Computed values

cubic InIrBe₄ in F4̄3m
functional: AM05
calculated band gap: 0.19 eV

Na5Ge2 in R-3m
functional: r²SCAN
calculated band gap: 0.00 eV

hexagonal Al₅C₃N in P6₃mc
functional: evGW0@r2SCAN
calculated band gap: 1.70 eV
experiment: Al5C3N (alloy, P63/mmc): band gap 2.2 eV

orthorhombic Sc₃Se₂S in Immm, +1% uniaxial strain parallel to [001]
functional: LDA
calculated band gap: 0.00 eV

Cs3RbN6Br2 in P4
functional: DD-RSH-CAM
calculated band gap: 7.15 eV

rhombohedral cesium hexafluoroosmate(V) in R3̄
functional: HSE
calculated band gap: 3.71 eV

BaTa2O6 in Pbam
functional: GGA-PBEsol
calculated band gap: 2.99 eV
experiment: BaTa2O6 (orthorhombic): band gap 4.1 eV

orthorhombic LaSi₃Ge₂ in Imm2
functional: r²SCAN
calculated band gap: 0.00 eV

tetragonal magnesium telluride in P4₂/mnm
functional: evGW@r2SCAN
calculated band gap: 4.46 eV
experiment: MgTe (phase not stated): band gap 3.49 eV

monoclinic Nb₂Pb₂O₇ in C2/m
functional: GGA-PBEsol
calculated band gap: 2.60 eV

tetragonal Si₇C in P4̄m2, (110)-plane biaxial strain: -2.4%
functional: GFN1-xTB (tight binding)
calculated band gap: 0.00 eV

A15 Zr3Sn in Pm-3n
functional: HSE12
calculated band gap: 0.00 eV
experiment: band gap 0 eV (A15, a metal, no gap)

Ta5Si in R-3m
functional: N12-SX
calculated band gap: 0.00 eV

cubic barium hexafluorostannate in Fm3̄m, (001)-plane biaxial strain: +0.8%
functional: DD-r2SCANH+SOC
remark: doubtful: the k-points may have missed a band edge, or a crossing of bands
calculated band gap: 12.74 eV

Sr2PdPtSb2 in Pc, on the lattice of Sr2PdPtAs2
functional: r2SCAN+D3(BJ)-ATM
calculated band gap: 0.00 eV

ScCo3B2 in P6/mmm
functional: HSE12s
calculated band gap: 0.00 eV

tetragonal AlZnBO₄ in I4̄, +1.6% equibiaxial strain in (001), other strain components zero
functional: HSE
calculated band gap: 5.77 eV

tetragonal ZnLaSi in I4̄m2, with the lattice vectors of LaAuSi
functional: HSE
calculated band gap: 0.00 eV

monoclinic Sn₇C in Pm, shear strain of +5.4% between the [001] and [010] directions
functional: HSE
calculated band gap: 0.00 eV

orthorhombic CuNiZr₄ in Cmmm, with the lattice vectors of Zr₄PdCu
functional: GGA-PBEsol
calculated band gap: 0.00 eV

Ca2Al2O5 in Ima2
functional: r²SCAN
calculated band gap: 4.34 eV

LaNiO4 in P-1
functional: HISS
remark: doubtful
calculated band gap: 3.26 eV

monoclinic Ga₃In₃Sb₂P₄ in Cm
functional: LDA
calculated band gap: 0.00 eV

trigonal arsenic trioxide in P31c, under 5 GPa pressure
functional: HSE
calculated band gap: 3.68 eV
experiment: As2O3 (phase not stated) at ambient pressure: band gap 4.0 eV